Computed values

crystal & symmetry & system & lab value & method & remark & result \\
\hline
HfGe & #194 & - & HfGe (Pnma): resistivity = 160 μΩ cm (polycrystal, 293 K, four-probe) & PBEsol & - & basal-plane ρe-ph at 300 K 19.54 uOhm cm; ρph(300 K) along c 12.96 uOhm cm; dimensionless electron–phonon coupling λel-ph 0.101; electron mean free path λ (300 K) 29.94 nm \\
InPt5 & #189 & +1.6% biaxial strain in the (0001) plane, other dimensions held & - & r²SCAN+SOC & - & mean density of states in a window of roughly ±0.2 eV centred on EF 0.928 states/eV per atom; E_strain 11.88 meV/atom; mean in-plane stress (negative in compression) 7.032 GPa \\
CuGdO2 & #194 & - & - & rigid-ion Morse (force field) & doubtful: it relaxed to a cell whose proportions differ from the given one's by over 8% & V/N 16 Å³/atom \\
YBaSb & #129 & - & - & HSE06 & doubtful: it includes the strain energy of another functional's geometry & ΔEf -0.9 eV per atom \\
MgAlIn2 & I-4m2 & +3% biaxial strain in the (001) plane & - & LAK & doubtful & E_strain 6.783 meV/atom \\
FePdPt2 & P4/mmm & -0.75% uniaxial strain along [110] & - & HSE06 & without LO-TO splitting & highest phonon wavenumber at q = 0 (without LO–TO splitting) 222 1/cm \\
L21 Co2TiGe & - & - & - & vdW-DF-cx & - & calculated VBM–CBM gap 0.0 eV \\
Ti2Si & #189 & - & - & MS1 & - & ΔEf -0.6 eV per atom \\
MgHe2TiF6 & Fm-3m & - & - & PBEsol & - & ΔEf -2.8 eV per atom \\
B4PN3 & #44 & - & - & HSE06 & doubtful: it includes the strain energy of another functional's geometry & ΔEf -0.7 eV per atom \\
Sc2O3 & #60 & - & Sc2O3 (Ia-3): volume = 11.96 Å³/atom (diffraction) & LDA & - & V/N 11 Å³/atom \\
ordered MgSb1.5As0.5 & #5 & - & - & HSE12s & doubtful & mh* (harmonic average over directions) 0.224 m₀ \\